First-principles data

Q: What does MACE-MPA-0 (machine-learned potential) give for I4InNa2Tl (space group P2/m)?
A: The lowest ω_opt(Γ) (< 0 if imaginary) is 23.96 1/cm.

Task: estimate the PET-OMat-S (machine-learned potential) result for YRuSi (space group P4/nmm).
Answer: mean atomic volume 19.4 A^3/atom

Q: What does rMS-RPBEl give for CCr2LaSi2 (space group P4/mmm) (+1% strain applied along the [001] axis)?
A: The mean atomic volume is 14.5 A^3/atom.

Task: estimate the HSE06+D3(BJ) result for YInS3 (space group Cmc21).
Answer: heat of formation -1.62 eV atom⁻¹

Task: estimate the DFT (LDA) result for ordered GeS0.5Te0.5 (space group Pmn2_1).
Answer: mean atomic volume 23.0 A^3/atom

Task: estimate the DFT-PBEsol result for GaNi2Si (space group P4/mmm).
Answer: mean atomic volume 11.4 A^3/atom

Task: estimate the optB86b-vdW result for Rh2TiZn (space group Pmmm).
Answer: density of states N(E) averaged over approximately EF ± 0.2 eV 0.298 states/eV per atom and mean magnitude of the group velocity on the Fermi surface 2.409 10⁵ m/s

Q: What does DFT-r2SCAN give for ordered Mg0.5Zn0.5O (space group P3m1) (+4.5% strain applied along the [0001] axis)?
A: The cell length a is 3.219 Å, the c-axis lattice parameter is 5.361 Å, the ρ is 4.199 g/cm^3, the mean nearest-neighbor separation is 1.980 Å, the shortest center-to-vertex distance in the Zn coordination polyhedron is 1.994 Å and the longest Zn bond length in the first coordination shell is 1.997 Å.

Q: What does r2SCAN+D3(BJ)+SOC give for CuPtW (space group P4/nmm) (+1% isotropic strain within the (110) plane)?
A: The mean atomic volume is 14.1 A^3/atom.

Q: What does DFT-r2SCAN give for CaLa2Ru (space group P4/mmm)?
A: The ρλ along the c-axis is 29.93 10⁻¹⁶ Ω m².

Q: What does DFT-r2SCAN give for ordered Ga0.5Al0.5N (space group Pmn2_1) (-4.5% biaxial strain parallel to (001), zero out-of-plane strain)?
A: The theoretical band-gap energy is 3.86 eV.

Q: What does HSE06+BSE give for ordered Mg0.75Zn0.25O (space group R-3m) (-1.5% strain applied along the [0001] axis)?
A: The Eb^exc of the direct-exciton ground state is 0.540 eV and the refractive index n at 589 nm with electron-hole interaction is 1.880.

Q: What does PET-OMAD-S (machine-learned potential) give for alpha-Ga2O3 (space group R-3c)?
A: The bulk modulus K is 211 GPa.
As measured, it has a bulk modulus of 220 GPa (powder, synchrotron X-ray diffraction in a diamond-anvil cell).

Q: What does DFT-r2SCAN give for Cu2NbTa3W2 (space group Pmm2)?
A: The theoretical band-gap energy is 0.00 eV.

Q: What does DFT (LDA) give for AsBi2Sb5Ti4 (space group Amm2)?
A: The mean atomic volume is 20.7 A^3/atom.

Task: estimate the DFT-PBEsol result for Al4NPSbAs (space group I-4).
Answer: conduction-band effective mass 0.28 m_0

Q: What does DFT-r2SCAN give for ordered Zr0.75Ti1.25N (space group Imm2)?
A: The average bond length from Ti to its 3 closest atoms is 2.105 Å.

Task: estimate the DFT-PBEsol result for Ga3AlSb2As2 (space group Pmm2).
Answer: θD from the mean sound velocity 287.6 K

Task: estimate the DFT-r2SCAN result for ordered Sr0.5Ca0.5Cl (space group R-3m).
Answer: density of states N(E) averaged over approximately EF ± 0.2 eV 0.364 states/eV per atom and mean magnitude of the group velocity on the Fermi surface 2.567 10⁵ m/s

Task: estimate the M05 result for Bi2PbS4 (space group R-3m) (in the unit cell of CaBi2S4).
Answer: theoretical band-gap energy 2.15 eV

Q: What does DFT (LDA) give for BeHgSe3Zn (space group Imm2)?
A: The heat of formation is -0.51 eV atom⁻¹.

Q: What does DFT-PBEsol give for Co8Pd (space group I4/mmm) (+1% isotropic strain within the (001) plane)?
A: The net spin moment is 1.51 Bohr magnetons per atom.

Q: What does r2SCAN+rVV10 give for VCr3B2 (space group Fmm2) (-0.8% uniaxial strain along [001])?
A: The density of states N(E) averaged over approximately EF ± 0.2 eV is 0.740 states/eV per atom, the strain-induced change in total energy is 0.844 meV per atom and the axial stress under uniaxial loading (tensile positive) is -3.546 GPa.

Q: What does DFT-r2SCAN give for B2BaRh3 (space group P6/mmm) (-2% isotropic strain within the (0001) plane)?
A: The strain perpendicular to the (0001) plane is 1.207 %.